{"formula": "HfZr2TiN4", "sg": "Pmm2", "case": "-1.5% uniaxial strain along [100]", "xc": "DFT-PBE", "longest Ti bond length in the first coordination shell [Å]": 2.263, "⟨ε⊥⟩ [%]": 0.415}
{"formula": "tetragonal In2GaBAs4", "sg": "I-4", "case": "-1% biaxial strain in the (100) plane", "xc": "HSE06@PBE", "theoretical band gap Eg [eV]": 1.1}
{"formula": "ZrSi5C6", "sg": "P3m1", "xc": "GFN1-xTB (tight binding)", "hole effective mass (harmonic mean over directions) [mₑ]": 1.254}
{"formula": "cubic Heusler Mn3Ge", "xc": "revTPSS", "remark": "doubtful: it includes the strain energy of another functional's geometry", "enthalpy of formation [eV atom⁻¹]": -0.2}
{"formula": "cubic lutetium dihydride", "xc": "DFT (r2SCAN)", "mean density of states in a window of roughly ±0.2 eV centred on EF [states/eV per atom]": 0.181, "mean carrier speed at the Fermi energy [10⁵ m/s]": 7.690, "Voigt–Reuss–Hill shear modulus [GPa]": 70.31, "Young's modulus (Voigt–Reuss–Hill average) [GPa]": 170.0, "elastic constant C11 [GPa]": 165.7, "elastic constant C12 [GPa]": 63.15}
{"formula": "monoclinic SnSi2O6", "sg": "C2", "xc": "vdW-DF-cx", "hole effective mass (harmonic mean over directions) [mₑ]": 2.977}
{"formula": "cubic cadmium titanate", "xc": "DFT-PBEsol", "mean density of states in a window of roughly ±0.2 eV centred on EF [states/eV per atom]": 0.016}
{"formula": "antiperovskite Ca3PbO", "sg": "Pm-3m", "case": "+1% uniaxial strain along [110]", "xc": "DFT (r2SCAN)", "min. optical phonon freq. at Γ (imag. as negative) [cm-1]": 94.08}
{"formula": "rhombohedral chromium(III) telluride (Cr2Te3)", "sg": "R-3", "xc": "MACE-MPA-0 (machine-learned potential)", "remark": "without LO-TO splitting", "ω_max(Γ) [cm-1]": 216}
{"formula": "rhombohedral PtGaAl", "sg": "R-3m", "xc": "RPBE", "mean density of states in a window of roughly ±0.2 eV centred on EF [states/eV per atom]": 0.374}
{"formula": "cubic double perovskite Ba2BiSbO6", "case": "+2% uniaxial strain along [111]", "xc": "SevenNet-0 (machine-learned potential)", "E_strain [meV/atom]": 2.334, "axial stress under uniaxial loading (tensile positive) [GPa]": 2.272}
{"formula": "orthorhombic LuYSc2O6", "sg": "Imm2", "xc": "MACE-MPA-0 (machine-learned potential)", "enthalpy of formation [eV atom⁻¹]": -3.6}
{"formula": "rhombohedral SnSi4C5", "sg": "R3m", "case": "+1.5% uniaxial strain along [11-20]", "xc": "PET-OMat-S (machine-learned potential)", "E_strain [meV/atom]": 2.923, "axial stress under uniaxial loading (tensile positive) [GPa]": 5.314}
{"formula": "HfZrSn2Te8", "case": "sheet, -0.75% biaxial strain in its plane", "xc": "DFT (LDA)", "work function [eV]": 5.3}
{"formula": "monoclinic zirconia", "xc": "DFT-PBEsol", "theoretical band gap Eg [eV]": 3.6, "experiment": "band gap 5.5 eV"}
{"formula": "orthorhombic Ag4CuNiIn2", "sg": "Pmm2", "xc": "SevenNet-0 (machine-learned potential)", "enthalpy of formation [eV atom⁻¹]": 0.0}
{"formula": "tetragonal Cu6InSn", "sg": "P4/mmm", "xc": "BLYP", "theoretical band gap Eg [eV]": 0.0}
{"formula": "trigonal GeSi5C6", "sg": "P31m", "xc": "LAK", "theoretical band gap Eg [eV]": 3.2}
{"formula": "Ga4Al2PAs5", "sg": "Cm", "case": "-1.5% biaxial strain in the (100) plane", "xc": "DFT-PBEsol", "effective mass of electrons [mₑ]": 0.11}
{"formula": "HfZr2GeO8", "sg": "Cm", "xc": "DFT (r2SCAN)", "enthalpy of formation [eV atom⁻¹]": -3.3}
{"formula": "tetragonal K2HgSnCl6", "sg": "P4/mmm", "case": "on the lattice of K2PbSnCl6", "xc": "DFT-PBE", "mean density of states in a window of roughly ±0.2 eV centred on EF [states/eV per atom]": 0.062}
{"formula": "arsenic (As)", "case": "sheet, +1% uniaxial strain in its plane, at right angles to a shortest lattice vector", "xc": "hybrid DFT (HSE06)", "theoretical band gap Eg [eV]": 0.8}
{"formula": "YAu2Tl", "sg": "Fm-3m", "xc": "AM05", "mean density of states in a window of roughly ±0.2 eV centred on EF [states/eV per atom]": 0.410, "mean carrier speed at the Fermi energy [10⁵ m/s]": 8.879}
{"formula": "cubic cadmium thiogallate (CdGa2S4)", "sg": "Fd-3m", "xc": "PET-OMat-S (machine-learned potential)", "volume per atom [Å^3/atom]": 21, "experiment": "CdGa2S4 (I-4): volume 22.37 Å³/atom (diffraction)"}